Computed values

formula  space group  system  functional  result  measured
TlLaSe$_{2}$ (thallium lanthanum selenide)  P6$_{3}$/mmc  -  DD-r2SCANH with spin-orbit coupling  calculated VBM–CBM gap 2.5 eV  -
Li$_{2}$MnCrO$_{4}$ (lithium manganese chromium oxide)  C2/c  transition: Néel  r2SCAN fit to orders, Monte Carlo  Néel temperature T$_{N}$ from a fit to the energies of magnetic orderings 157 K  -
PNH3I3  Cm  -  optB86b-vdW  ΔE$_{f}$ -0.2 eV per atom  -
Mn2TiO4  Fddd  -  r2SCAN+U  ΔE$_{f}$ -2.5 eV per atom  Mn2TiO4 (phase not stated): formation enthalpy -1753.1 kJ/mol (298 K)
cesium hexafluorotantalate  P4$_{2}$/mcm  -  r²SCAN  mean atomic volume 21 A^3/atom  -
Ti-Co-Be compound TiCoBe$_{2}$  R$\bar{3}$m  -  r²SCAN  largest atomic magnetic moment 1.22 μ_B; magnetisation μ$_{0M}$ 0.27 T; magnitude of the spin polarisation of the Fermi-level density of states 3 %  -
KHg$_{2}$InO$_{4}$ (potassium mercury indium oxide)  P2/m  -  r²SCAN  volumetric mass density 7.17 g/cm3; E$_{hull}$ (compound itself excluded from the hull) 36 meV/atom; cohesion energy 3.02 eV per atom  -
KFe$_{3}$CuAs$_{4}$ (potassium iron copper arsenide)  P2  -  r2SCAN+rVV10  calculated VBM–CBM gap 0.0 eV  -
Tm-Au compound Tm$_{2}$Au$_{5}$  C2/m  -  GGA-PBE  mean atomic volume 20 A^3/atom  -
zinc orthoborate  C2  -  r2SCAN+U  mean atomic volume 10 A^3/atom  Zn3(BO3)2 (Cc): volume 11.16 Å³/atom (diffraction)
shandite-type Rh$_{3}$Pb$_{2}$S$_{2}$  -  -  r²SCAN  ΔE$_{f}$ -0.5 eV per atom  -
Ti-Au-Al compound TiAuAl  F$\bar{4}$3m  -  r²SCAN  magnetization M 0.0 μB/atom  -
KCrTe (potassium chromium telluride)  P4/nmm  -  r2SCAN+rVV10  calculated min. direct gap 0.45 eV  -
BaNiAs$_{2}$ (barium nickel arsenide)  Pmma  -  r²SCAN  ΔE$_{f}$ -0.8 eV per atom  -
Sr$_{3}$Sc$_{3}$(BO$_{3}$)$_{5}$  R3  -  r²SCAN  mean atomic volume 12 A^3/atom  -
manganese carbodiimide  P6$_{3}$/mmc  -  PBEsol, on the structure from HSE06, of the electrons alone, at long wavelengths  refractive index n (PBEsol) 2.673; birefringence at the GGA-PBEsol level 1.214  -